PtPd2Ni3Si3 in Amm2 | DFT (PBEsol) | formation energy from the elements -0.70 eV per atom
Ti2NbVO8 in P1, No. 1 | r2SCAN meta-GGA (remark: doubtful: it includes the strain energy of another functional's geometry) | formation energy from the elements -3.05 eV per atom
InGa2P3 in Cmc2_1, No. 36 | WC (remark: doubtful: it includes the strain energy of another functional's geometry) | formation energy from the elements -0.31 eV per atom
ordered W0.5Mo0.5Ni2 in C2/m, No. 12 | DFT (PBEsol) | formation energy from the elements -0.10 eV per atom
Co4AlFe3 in Im-3m, No. 229 | PET-OMat-S (machine-learned potential) | formation energy from the elements -0.19 eV per atom
CuSbS2 in Pnma | r2SCAN meta-GGA | formation energy from the elements -0.34 eV per atom; vs experiment: formation enthalpy = -126.9 kJ/mol (powder, 298 K, EMF with a Cu+ solid electrolyte)
Al2B3As4P in Cm, No. 8 | DFT (PBEsol) | formation energy from the elements -0.06 eV per atom
NbMoS4 in Cm, sheet, 1 layer | DFT-LDA (remark: doubtful: it includes the strain energy of another functional's geometry) | formation energy from the elements -1.07 eV per atom